DFT results

We ran rev-vdW-DF2 on cubic zinc monosulfide and found that its volume is 19.8 Å^3/atom. In the lab, it shows a volume of 19.78 Å³/atom (diffraction).
When α-Fe2O3 (R-3c) is calculated with vdW-DF2, the unit-cell parameter a is 5.106 Å and the lattice constant c is 14.126 Å. As measured, Fe2O3 (R-3c) has a = 5.035 Å (hematite, powder, natural sample, XRD Rietveld refinement).